1. Mg3Cu3Bi4 [P-43m]: PET-OMAD-S (machine-learned potential) (remark: without LO-TO splitting) highest zone-center phonon frequency 192 cm⁻¹
2. LaPdCu4 [R3m]: PET-OMat-S (machine-learned potential) (remark: without LO-TO splitting) highest zone-center phonon frequency 264 cm⁻¹
3. wurtzite GaN [P63mc]: GFN1-xTB (tight binding) (remark: without LO-TO splitting) highest zone-center phonon frequency 461 cm⁻¹ [experiment: highest zone-centre phonon = 692 cm⁻¹ (300 K, inelastic x-ray scattering)]
4. ordered Hf0.5Zr0.5O2 [P-4m2]: MACE-MPA-0+D3(BJ) (machine-learned potential) (remark: without LO-TO splitting) highest zone-center phonon frequency 642 cm⁻¹
5. PbSiAs2 [R3m]: PET-MAD-S 1.6+D3(BJ) (machine-learned potential) (remark: without LO-TO splitting) highest zone-center phonon frequency 441 cm⁻¹
6. RuAl2 [I4/mmm]: GGA-PBEsol (remark: without LO-TO splitting) highest zone-center phonon frequency 455 cm⁻¹
7. ZrNbTi2Si4 [Cmmm]: PET-OMat-S (machine-learned potential) (remark: without LO-TO splitting) highest zone-center phonon frequency 384 cm⁻¹
8. ordered Sr0.5Ca0.5CuO2 [P4/mmm]: MACE-MPA-0 (machine-learned potential) (remark: without LO-TO splitting) highest zone-center phonon frequency 523 cm⁻¹
9. ordered ScIn0.5Ga0.5O3 [R3], uniaxial strain ε = -1.5% along [1-100]: r²SCAN (remark: without LO-TO splitting) highest zone-center phonon frequency 656 cm⁻¹
10. ZnAl2 [P-3m1]: PET-OMAD-S (machine-learned potential) (remark: without LO-TO splitting) highest zone-center phonon frequency 281 cm⁻¹
11. GaSc4N5 [I4/m], on the lattice of InSc4N5: GGA-PBEsol (remark: without LO-TO splitting) highest zone-center phonon frequency 531 cm⁻¹
12. Ta3SeI7 [P63mc]: PBE+D3(BJ) (remark: without LO-TO splitting) highest zone-center phonon frequency 272 cm⁻¹
13. CuPt-ordered In0.5Ga0.5As, +1% (0001) biaxial strain, out-of-plane dimension fixed: GGA-PBE (remark: without LO-TO splitting) highest zone-center phonon frequency 231 cm⁻¹
14. Cd2PI [P3m1], ε = +3% along [11-20], all other strain components zero: MACE-MPA-0 (machine-learned potential) (remark: without LO-TO splitting) highest zone-center phonon frequency 292 cm⁻¹
15. InGaAlN3 [I4mm]: SevenNet-0 (machine-learned potential) (remark: without LO-TO splitting) highest zone-center phonon frequency 651 cm⁻¹
16. ordered CsBr0.5I0.5 [P4/mmm]: GGA-PBEsol (remark: without LO-TO splitting) highest zone-center phonon frequency 79 cm⁻¹
17. MgCd2CoO4 [P3m1]: SevenNet-0 (machine-learned potential) (remark: not the ground state; without LO-TO splitting) highest zone-center phonon frequency 528 cm⁻¹
18. NaZn2Ge2 [I4/mmm], ε = +2% along [001], all other strain components zero: GGA-PBEsol (remark: without LO-TO splitting) highest zone-center phonon frequency 236 cm⁻¹
19. TlNaTiF6 [F-43m], cell parameters taken from KNaTiF6: GGA-PBE (remark: without LO-TO splitting) highest zone-center phonon frequency 587 cm⁻¹
20. ordered Ba0.5Ca0.5TiO3 [Fm-3m], cell parameters taken from BaSrTi2O6: LDA (remark: without LO-TO splitting) highest zone-center phonon frequency 806 cm⁻¹
21. ordered Sn2.5Ge1.5C [I-4m2]: PET-OMAD-S (machine-learned potential) (remark: without LO-TO splitting) highest zone-center phonon frequency 491 cm⁻¹
22. ordered Cd0.5Zn0.5Se [Pmc21]: Stillinger-Weber (force field) (remark: without LO-TO splitting) highest zone-center phonon frequency 318 cm⁻¹
23. CuAu-ordered Al0.5In0.5As [P-4m2], uniaxial strain ε = -0.8% along [110]: PET-OMAD-S (machine-learned potential) (remark: without LO-TO splitting) highest zone-center phonon frequency 341 cm⁻¹
24. CaMg2Sb2 [P-3m1]: SevenNet-l3i5 (machine-learned potential) (remark: without LO-TO splitting) highest zone-center phonon frequency 211 cm⁻¹
25. w-BN [P63mc], +1% biaxial strain in the (0001) plane: LDA (remark: without LO-TO splitting) highest zone-center phonon frequency 1123 cm⁻¹ [experiment: unstrained BN (hexagonal, AA' stacking, P63/mmc): highest zone-centre phonon = 1366 cm⁻¹ (Raman spectroscopy)]
26. NaHTa2O6 [R3]: SevenNet-l3i5 (machine-learned potential) (remark: without LO-TO splitting) highest zone-center phonon frequency 1188 cm⁻¹
27. hcp Ta: GGA-PBE (remark: without LO-TO splitting) highest zone-center phonon frequency 185 cm⁻¹
28. ordered RuGe0.5Si0.5 [P21], (001) biaxial strain, ε = +1%: GGA-PBEsol (remark: without LO-TO splitting) highest zone-center phonon frequency 422 cm⁻¹
29. AlCl3, two-dimensional structure, under an in-plane biaxial strain of -2%: GGA-PBEsol (remark: without LO-TO splitting) highest zone-center phonon frequency 503 cm⁻¹
30. β-HfNI: optB88-vdW (remark: without LO-TO splitting) highest zone-center phonon frequency 598 cm⁻¹
31. ordered Ge0.25Si0.75O2 [C2/m], (100) biaxial strain, ε = +1%: GGA-PBEsol (remark: without LO-TO splitting) highest zone-center phonon frequency 886 cm⁻¹
32. NaAlSi [P4/nmm], +2.25% (001) biaxial strain, out-of-plane dimension fixed: LDA (remark: without LO-TO splitting) highest zone-center phonon frequency 387 cm⁻¹